Simulation summary

Nb6GaCo (Pm-3) by SCAN => near-Fermi-level density of states (DOS, window half-width ≈ 0.2 eV) 0.954 states/eV per atom, spin polarisation in the vicinity of the Fermi level 32.35 %, largest on-site spin moment 1.309 Bohr magnetons
Np2Pt2In (P4/mbm) by DFT-PBEsol (remark: not the ground state) => E_f -0.3 eV per atom
thallium(I) telluride (P-3m1) by PET-OMAD-S (machine-learned potential) => elastic modulus C44 24.00 GPa, Poisson's ratio (Hill) 0.246, longitudinal sound velocity v_l (polycrystalline) 2.143 km/s, polycrystalline shear wave velocity 1.243 km/s, Debye characteristic temperature from elastic data 127.4 K
C4Br4S3 (P-1), at the lattice parameters of C4Cl4S3 by r²SCAN+D3(BJ) => average nearest-neighbor distance ⟨d_NN⟩ 1.714 Å, average first-shell bond length around the Br site 2.046 Å
W2CoCuAl4 (R-3m) by DFT-PBEsol => near-Fermi-level density of states (DOS, window half-width ≈ 0.2 eV) 0.774 states/eV per atom
TaRuFeAl (F-43m) by HISS => CBM effective mass 0.25 mₑ
ordered HgAlSe0.5Te1.5 (C2) by MS2 => near-Fermi-level density of states (DOS, window half-width ≈ 0.2 eV) 0.412 states/eV per atom
Hf2TiSe3Te3 (Cm) by DFT (LDA) (remark: doubtful: it includes the strain energy of another functional's geometry) => E_f -1.0 eV per atom
chalcopyrite zinc germanium arsenide (I-42d), at 0.5 GPa by DFT (LDA) => elastic modulus C33 115.9 GPa, elastic modulus C44 55.19 GPa, Poisson's ratio (Hill) 0.271, longitudinal sound velocity v_l (polycrystalline) 4.980 km/s, polycrystalline shear wave velocity 2.789 km/s, Debye characteristic temperature from elastic data 330.0 K [experiment: ZnGeAs2 (I-42d) at ambient pressure: transverse speed of sound 2.73 km/s, Debye temperature 263 K (from elastic constants)]
ZrRuCo4 (F-43m), (001) in-plane biaxial strain of +1% by SevenNet-0 (machine-learned potential) => cell volume per atom 13 Å^3/atom
Y2CI2 (P-3m1) by SevenNet-l3i5+D3(BJ) (machine-learned potential) => E_f -1.2 eV per atom
TaVPd (P4mm), at 4.5 GPa by DFT-r2SCAN => unit-cell edge length a 3.148 Å, lattice constant c 9.159 Å, ρ_calc 12.38 g cm⁻³, average nearest-neighbor distance ⟨d_NN⟩ 2.648 Å, shortest Ta nearest-neighbour distance 2.685 Å, maximum first-shell bond length around tantalum 3.187 Å
Fe2Pd5 (C2/c), -2.4% uniaxial strain along [010] by PBEsol+DMFT => largest persistent d-electron local moment in the paramagnet 2.934 Bohr magnetons, largest instantaneous d-shell magnetic moment 3.050 Bohr magnetons
TiAsSe4 (P2/m), at the lattice parameters of TiAsS4 by rev-vdW-DF2 => reflectance (589 nm) 48.55 %, index of refraction at 589 nm 3.571, optical constant k at λ = 589 nm 2.620, index of refraction at 193 nm 0.756, optical constant k at λ = 193 nm 1.988
ordered In0.5Ga0.375Al0.125P (P-4m2) by r²SCAN+rVV10 => CBM effective mass 0.13 mₑ
TaCr2Ga (P4/mmm) by WC => near-Fermi-level density of states (DOS, window half-width ≈ 0.2 eV) 1.047 states/eV per atom, ⟨v_F⟩ 2.432 10⁵ m/s, spin polarisation in the vicinity of the Fermi level 37.98 %, largest on-site spin moment 1.131 Bohr magnetons
SrYFe2O5 (P4/mmm) by PET-OMat-S (machine-learned potential) => cell volume per atom 13 Å^3/atom
Ba4Mg3Cu (P4/mmm) by PET-OMAD-S (machine-learned potential) => lowest q = 0 optical phonon frequency ν_opt (minus sign if imaginary) 28.99 1/cm
Zr2Ti2Fe2As3 (Imm2) by SevenNet-l3i5 (machine-learned potential) (remark: doubtful: it relaxed to a cell whose proportions differ from the given one's by over 8%) => cell volume per atom 16 Å^3/atom
Pb2ScBiO6 (R-3), uniaxially strained by +0.75% along [0001] by SevenNet-l3i5+D3(BJ) (machine-learned potential) => cell volume per atom 14 Å^3/atom
W3ZrS6Te2 (Imm2), uniaxial strain ∥ [001]: +2%, transverse dimensions constant by r²SCAN+D3(BJ) => near-Fermi-level density of states (DOS, window half-width ≈ 0.4 eV) 0.366 states/eV per atom, strain energy 4.407 meV/atom, uniaxial tensile stress (negative in compression) 3.385 GPa
LaCeCu2Ge2 (P-6m2), at the lattice parameters of LaCeCu2Si2 by HSE12s => calculated band gap 0.0 eV
Sr2LiAuO4 (P4/mmm) by SevenNet-l3i5 (machine-learned potential) => cell volume per atom 14 Å^3/atom
Ni3In4Sn (P4mm), uniaxially strained by +1.5% along [110] by SevenNet-0 (machine-learned potential) => cell volume per atom 19 Å^3/atom
Pt2Ni3Pb4 (P3m1), at the lattice parameters of Pt2Ni3Sn4 by MACE-MPA-0 (machine-learned potential) => Hill-averaged shear modulus G_H 42.28 GPa, Hill-averaged Young's modulus 116.2 GPa, elastic modulus C11 204.2 GPa, elastic modulus C12 147.9 GPa, elastic modulus C13 114.3 GPa, elastic modulus C33 225.5 GPa
PdO2F5 (P1) by r²SCAN+D3(BJ) => E_f -0.8 eV per atom
ordered HfZrMo0.75W0.25Ir (P-43m) by AM05 => near-Fermi-level density of states (DOS, window half-width ≈ 0.4 eV) 0.814 states/eV per atom
C7BrF4N (Pna21), at 4 GPa by r²SCAN+D3(BJ)+SOC => cell volume per atom 12 Å^3/atom [experiment: C7BrF4N (Pna21) at ambient pressure: volume 14.34 Å³/atom (180 K, diffraction)]
cubic double perovskite Ba2UZnO6 by DFT-PBEsol => ρ_calc 7.699 g cm⁻³, average nearest-neighbor distance ⟨d_NN⟩ 2.250 Å, unit-cell edge length a 8.347 Å, average Zn-site bond length (6 nearest neighbors) 2.102 Å [experiment: a = 8.397 Å (experimental value quoted from Galasso)]
Pt2PN3 (P21) by PET-MAD-S 1.6 (machine-learned potential) => cell volume per atom 11 Å^3/atom
Hf2V3Rh (R-3m), +1% biaxial (0001) strain at constant perpendicular cell length by vdW-DF2 => near-Fermi-level density of states (DOS, window half-width ≈ 0.2 eV) 0.761 states/eV per atom
Nb8Ti (I4/mmm) by DFT-r2SCAN => calculated band gap 0.0 eV